{"formula": "ScCa2TaO6", "sg": "Pmm2", "xc": "MACE-MPA-0 (machine-learned potential)", "volume [Å³ per atom]": 13.6}
{"formula": "ZrVC2", "sg": "C2/m", "case": "+1.6% uniaxial strain along [100]", "xc": "PET-OMat-S (machine-learned potential)", "volume [Å³ per atom]": 11.1}
{"formula": "KFeSe2", "sg": "C2/c", "case": "+1.5% biaxial strain in the (001) plane", "xc": "PBE", "remark": "not the ground state", "volume [Å³ per atom]": 28.4}
{"formula": "trigonal B₂AlP₂As", "sg": "P3m1, No. 156", "xc": "PET-MAD-S 1.6 (machine-learned potential)", "volume [Å³ per atom]": 15.1}
{"formula": "TiSiO4", "sg": "P2", "xc": "rigid-ion Morse (force field)", "volume [Å³ per atom]": 15.5}
{"formula": "B2NP", "sg": "Cmm2", "xc": "PET-OMAD-S+D3(BJ) (machine-learned potential)", "volume [Å³ per atom]": 12.2}
{"formula": "orthorhombic Ag₃Cu₃Sn₂", "sg": "Pmm2, No. 25", "case": "(001)-plane biaxial strain: -1.5%", "xc": "LDA", "volume [Å³ per atom]": 15.7}
{"formula": "CaH2", "sg": "Fm-3m", "xc": "PET-MAD-S 1.6 (machine-learned potential)", "volume [Å³ per atom]": 13.0, "measured": "CaH2 (Pnma): volume 12.25 Å³/atom (150 K, diffraction)"}
{"formula": "pyrite-type PtP₂", "sg": "Pa3̄, No. 205", "xc": "PBE", "volume [Å³ per atom]": 15.8, "measured": "volume 15.40 Å³/atom (diffraction)"}
{"formula": "orthorhombic Ir₂NiRhAl₈", "sg": "C222, No. 21", "xc": "PBE", "volume [Å³ per atom]": 15.8}
{"formula": "YSc2InN4", "sg": "Pmm2", "case": "+1% biaxial strain in the (001) plane", "xc": "PBEsol", "volume [Å³ per atom]": 12.5}
{"formula": "trigonal Sn₃C₂Ge", "sg": "P3m1, No. 156", "xc": "PBE", "volume [Å³ per atom]": 20.8}
{"formula": "monoclinic Ta₂O₅", "sg": "C2/m, No. 12", "case": "(100)-plane biaxial strain: -1%", "xc": "PBE", "volume [Å³ per atom]": 18.3, "measured": "unstrained Ta2O5 (Pmmm): volume 12.73 Å³/atom (diffraction)"}
{"formula": "trigonal W₂MoO₉", "sg": "P3̄m1, No. 164", "xc": "PBEsol", "volume [Å³ per atom]": 13.7}
{"formula": "orthorhombic LaTiNSe₂", "sg": "I2₁2₁2₁, No. 24", "xc": "PBEsol", "volume [Å³ per atom]": 19.4}
{"formula": "hexagonal LiScO₂", "sg": "P6̄m2, No. 187", "xc": "LDA", "volume [Å³ per atom]": 10.8}
{"formula": "cubic ZnSe", "sg": "Fm3̄m, No. 225", "xc": "PBEsol", "volume [Å³ per atom]": 18.4, "measured": "ZnSe (F-43m): volume 22.55 Å³/atom (diffraction)"}
{"formula": "hexagonal VSSe", "sg": "P6₃mc, No. 186", "xc": "PBE+D3(BJ)", "volume [Å³ per atom]": 17.5}
{"formula": "tetragonal CoNiAl₂", "sg": "P4/mmm, No. 123", "case": "(100)-plane biaxial strain: -1.2%", "xc": "LDA", "volume [Å³ per atom]": 11.0}
{"formula": "zinc-blende InP", "sg": "F-43m", "case": "+2% biaxial strain in the (001) plane", "xc": "PET-OMat-S+D3(BJ) (machine-learned potential)", "volume [Å³ per atom]": 26.0, "measured": "unstrained InP (F-43m): volume 25.27 Å³/atom (diffraction)"}
{"formula": "trigonal Hf₃Si₅C₄Ge₄", "sg": "P3m1, No. 156", "case": "P = 5 GPa", "xc": "CHGNet 0.3.0 (machine-learned potential)", "remark": "doubtful: it relaxed to a cell whose proportions differ from the given one's by over 8%", "volume [Å³ per atom]": 15.9}
{"formula": "CaCu5-type LaNi₅", "case": "P = 8 GPa", "xc": "LDA", "remark": "doubtful", "volume [Å³ per atom]": 12.7, "measured": "LaNi5 (P6/mmm) at ambient pressure: volume 14.46 Å³/atom (diffraction)"}
{"formula": "tetragonal Sn₂GeSi", "sg": "P4̄m2, No. 115", "case": "(001)-plane biaxial strain: -1%", "xc": "PBEsol", "volume [Å³ per atom]": 27.4}
{"formula": "monoclinic Ge₆Sn₂Se₇Te", "sg": "Pm, No. 6", "case": "(001)-plane biaxial strain: +1.5%", "xc": "r2SCAN", "volume [Å³ per atom]": 25.7}
{"formula": "TiIrCo2Si4", "sg": "Pm", "xc": "PET-OMAD-S (machine-learned potential)", "volume [Å³ per atom]": 12.3}
{"formula": "In2GaAs3", "sg": "I-4m2", "case": "-2.4% biaxial strain in the (001) plane", "xc": "PET-OMat-S (machine-learned potential)", "volume [Å³ per atom]": 27.0}
{"formula": "hexagonal GaPN₂", "sg": "P6̄2m, No. 189", "xc": "rev-vdW-DF2", "volume [Å³ per atom]": 12.1}
{"formula": "ZnCdHgSe3", "sg": "P3m1", "xc": "r2SCAN", "volume [Å³ per atom]": 26.9}
{"formula": "orthorhombic Nb₂Ti₆Si₇Ge", "sg": "Pmmm, No. 47", "xc": "optB88-vdW", "volume [Å³ per atom]": 15.5}
{"formula": "cubic Fe₃GaN", "sg": "Pm3̄m, No. 221", "xc": "LAK", "remark": "doubtful: a missing or small moment may come from starting with too little spin, or none", "volume [Å³ per atom]": 10.5}
{"formula": "hexagonal GaTe", "sg": "P63/mmc", "xc": "LDA", "volume [Å³ per atom]": 29.3, "measured": "GaTe (C2/m): volume 29.94 Å³/atom (diffraction)"}
{"formula": "high quartz (SiO₂)", "xc": "PET-MAD-S 1.6 (machine-learned potential)", "volume [Å³ per atom]": 13.7, "measured": "volume 13.23 Å³/atom (diffraction)"}